First-principles data

crystal & space group & case & functional & remark & mean atomic volume [Å3/atom] & lab value \\
\hline
Co3Ni & P63/mmc & - & PET-OMat-S (machine-learned potential) & - & 10.8 & - \\
orthorhombic lanthanum copper oxide (La2Cu2O5) & Pbam & (001) biaxial strain, ε = +2.4% & PBEsol & - & 12.4 & unstrained La2Cu2O5 (Pbam): volume 12.53 Å³/atom (diffraction) \\
rhombohedral platinum lead hydride (PtPbH6) & R-3m & - & r2SCAN & - & 10.2 & - \\
tetragonal strontium zinc bismuth fluoride (SrZnBiF) & P4/nmm & - & r2SCAN & - & 22.8 & - \\
trigonal intermetallic BaYCu2Ga2 & P-3m1 & -1.2% uniaxial deformation along [1-100] & PET-OMat-S (machine-learned potential) & - & 23.0 & - \\
orthorhombic lanthanum gallium oxide (LaGaO3) & Imma & - & PBEsol & - & 11.7 & LaGaO3 (Pnma): volume 11.74 Å³/atom (diffraction) \\
orthorhombic intermetallic TiZrCr & Imma & - & MACE-MPA-0 (machine-learned potential) & - & 17.1 & - \\
tetragonal intermetallic Pt7Ni & I4/mmm & - & r2SCAN & not the ground state & 14.8 & - \\
Ta4IrZn3 & Pmmm & - & SevenNet-0 (machine-learned potential) & - & 16.0 & - \\
rhombohedral ruthenium nickel silicide (RuNi2Si4) & R-3m & - & GFN1-xTB (tight binding) & - & 15.3 & - \\
monoclinic C13H10N4O5 & C2 & (010) biaxial strain, ε = +3% & HSE06+D3 & - & 10.2 & unstrained C13H10N4O5 (C2): volume 9.89 Å³/atom (120 K, diffraction) \\
rhombohedral NiCo3Ge3Si & R3 & - & PBEsol & - & 11.7 & - \\
trigonal In3Al3P5Sb & P3m1 & (10-10) biaxial strain, ε = +3% & PBEsol & - & 24.9 & - \\
Pd4Ge & P4/nbm & - & HSE06 & - & 15.7 & - \\
rhombohedral intermetallic Sc4IrAg2Zn & R-3m & - & PBEsol & - & 18.2 & - \\
trigonal Zr6Ge2N & P-31m & (11-20) biaxial strain, ε = -1% & PET-MAD-S 1.6 (machine-learned potential) & - & 20.4 & - \\